Simulation summary

CaH<sub>6</sub>OsSr in F-43m | PBE | CBM effective mass 0.75 m_e
xenotime O<sub>4</sub>PY in I4<sub>1</sub>/amd | r2SCAN | calculated electronic band gap 6.61 eV [experiment: optical gap 8.55 eV (powder, 7 K, exciton peak in VUV luminescence excitation spectrum)]